Q: What does DFT-PBEsol give for AgTlSTe (I212121)?
A: The volume is 29.1 Å³/atom.

Q: What does DFT-PBEsol give for YZrSn (P4/nmm)?
A: The volume is 25.3 Å³/atom.

Q: What does DFT-PBEsol give for Sc3InAlN5 (R3m)?
A: The volume is 10.9 Å³/atom.

Q: What does HSE06+D3(BJ) give for Zr3SSe3Te2 (P3m1)?
A: The volume is 24.8 Å³/atom.

Task: estimate the DFT-PBEsol result for SiSn (Imm2) (ε_[001] = -1.5%, uniaxial).
Answer: volume 28.1 Å³/atom

Q: What does DFT-PBEsol give for La2O2Te (I4/mmm)?
A: The volume is 21.6 Å³/atom.
Experiment gives La2O2Te (I4/mmm) a volume of 22.13 Å³/atom (diffraction).

Task: estimate the WC result for K2NiF4-type Ca2SiO4 (I4/mmm).
Answer: volume 10.6 Å³/atom
When Ca2SiO4 (P21/c) is measured, the volume is 12.32 Å³/atom (diffraction).

Task: estimate the BLYP result for RuPtAgAl (F-43m).
Answer: volume 16.1 Å³/atom